r²SCAN run on Cd3HgS2Te2 [P3m1], +1% uniaxial strain along [0001] finished: V/N = 30.3 Å3/atom
LDA run on monoclinic NiC2N2SeS [Cm] finished: ΔE_f = 0.23 eV atom⁻¹
GGA-PBEsol run on tetragonal K2SrSnS4 [I-42m], -4.5% (001) biaxial strain finished: lowest zone-center optical phonon frequency (negative if imaginary) = 77.30 cm-1, mean high-frequency relative permittivity = 5.158, polarization-averaged long-wavelength refractive index = 2.271, refractive index difference n_e − n_o = 0.074
PET-OMAD-S (machine-learned potential) run on trigonal Hf2Nb2VN5 [P3m1] finished: second-order elastic constant C44 = 144.7 GPa, ν_VRH = 0.246, polycrystalline longitudinal sound velocity = 6.991 km/s, polycrystalline transverse sound velocity = 4.059 km/s, Θ_D (elastic) = 610.4 K
r²SCAN+SOC run on orthorhombic Nb3B4 [Immm] finished: V/N = 10.5 Å3/atom; vs experiment: volume 10.97 Å³/atom (diffraction)
GGA-PBEsol run on Sc5BN6 [P2/m] (remark: without LO-TO splitting) finished: highest phonon wavenumber at q = 0 (without LO–TO splitting) = 710 cm-1
r²SCAN run on tetragonal W4Al3 [I4/mmm] finished: basal-plane resistivity due to electron-phonon scattering at 300 K = 47.62 μΩ cm, phonon resistivity ρ_ph parallel to c at T = 300 K = 199.0 μΩ cm, λ_e-ph = 1.537, 300 K electron mean free path = 8.785 nm
GGA-PBEsol run on triclinic Cu2ScAlS3Se [P1] finished: V/N = 19.7 Å3/atom
r²SCAN run on tetragonal CaCu2SiP [I4mm] finished: room-temperature resistivity = 10.8 μΩ cm
HISS run on B2 VRu [Pm-3m], -3% biaxial strain in the (111) plane, other dimensions held finished: calculated energy gap = 0.00 eV; vs experiment: unstrained VRu (CsCl type, Pm-3m): band gap 0 eV (a metal, no gap)
HSE run on orthorhombic zinc metaborate [Cccm] finished: calculated E_g^dir = 5.483 eV
GGA-PBEsol run on rhombohedral MgAgCl3 [R-3], +1.5% (0001) biaxial strain finished: mean high-frequency relative permittivity = 3.621, polarization-averaged long-wavelength refractive index = 1.903, refractive index difference n_e − n_o = -0.046, lowest zone-center optical phonon frequency (negative if imaginary) = 11.01 cm-1
PET-OMAD-S (machine-learned potential) run on tetragonal HfAlS [P4/nmm] finished: ΔE_f = -0.97 eV atom⁻¹
AFQMC run on cubic beryllium oxide [F-43m] finished: bulk elastic modulus = 231 GPa; vs experiment: BeO (P63mc): bulk modulus 224.4 GPa (ground-state structure, not zinc-blende)
vdW-DF2 run on rhombohedral hafnium disulfide [R-3m], P = 1 GPa finished: V/N = 24.0 Å3/atom
CHGNet 0.3.0 (machine-learned potential) run on monoclinic MoGaO3 [P21/m] (remark: not the ground state) finished: V/N = 13.5 Å3/atom
GGA-PBEsol run on monoclinic BaSr2Cd2O5 [C2/m] finished: V/N = 15.8 Å3/atom
rev-vdW-DF2 run on rhombohedral AlSiTe [R-3m], +3% shear deformation between [1-100] and [0001] finished: calculated E_g^dir = 1.161 eV
PET-OMAD-S+D3(BJ) (machine-learned potential) run on Cs4HCl2Br [P2/m] finished: V/N = 38.4 Å3/atom
r²SCAN run on TiTa [P4/mmm] finished: ΔE_f = 0.14 eV atom⁻¹
HISS run on hexagonal Ti4InSiC2 [P-6m2] finished: electronic DOS in a window of about ±0.2 eV centered on the Fermi energy = 0.284 states/eV per atom
r²SCAN run on ZrSi2 [Cmcm], -1.5% uniaxial strain along [100] finished: longest Si bond length in the first coordination shell = 2.968 angstrom, average transverse strain = 0.411 %
WC run on tetragonal TaPt [P4/mmm] finished: electronic DOS in a window of about ±0.2 eV centered on the Fermi energy = 0.565 states/eV per atom, Fermi velocity averaged over the Fermi surface = 6.282 10⁵ m/s, G_VRH = 125.3 GPa, Hill Young's modulus E_H = 327.1 GPa, second-order elastic constant C11 = 505.8 GPa, second-order elastic constant C12 = 118.1 GPa
SOGGA11-X run on chalcopyrite MgSnAs2 finished: calculated energy gap = 2.79 eV
r²SCAN run on rhombohedral In7P2AsSb4 [R3m] (remark: doubtful) finished: phonon thermal conductivity along the c-axis at 300 K = 8.470 W/m-K
MACE-MPA-0 (machine-learned potential) run on orthorhombic TaVN2 [Pmm2] finished: lowest zone-center optical phonon frequency (negative if imaginary) = 136.5 cm-1
PET-OMAD-S (machine-learned potential) run on tetragonal CsRbSe [P4/nmm] finished: V/N = 41.0 Å3/atom
HSE run on orthorhombic ordered Al0.6In0.4As [Imm2] finished: V/N = 24.9 Å3/atom
r²SCAN+SOC run on rhombohedral TaNbMoP3 [R3] finished: electronic DOS in a window of about ±0.2 eV centered on the Fermi energy = 0.402 states/eV per atom
GGA-PBEsol run on monoclinic Y4ScInN6 [Pm] finished: ΔE_f = -1.51 eV atom⁻¹
GGA-PBEsol run on orthorhombic BaAl2Se2Te2 [Cccm], uniaxial [100] strain of +2% finished: lowest zone-center optical phonon frequency (negative if imaginary) = 28.48 cm-1, mean high-frequency relative permittivity = 6.337, polarization-averaged long-wavelength refractive index = 2.517
TPSS run on tetragonal Mg4P2O [I4/mmm] finished: ΔE_f = -1.29 eV atom⁻¹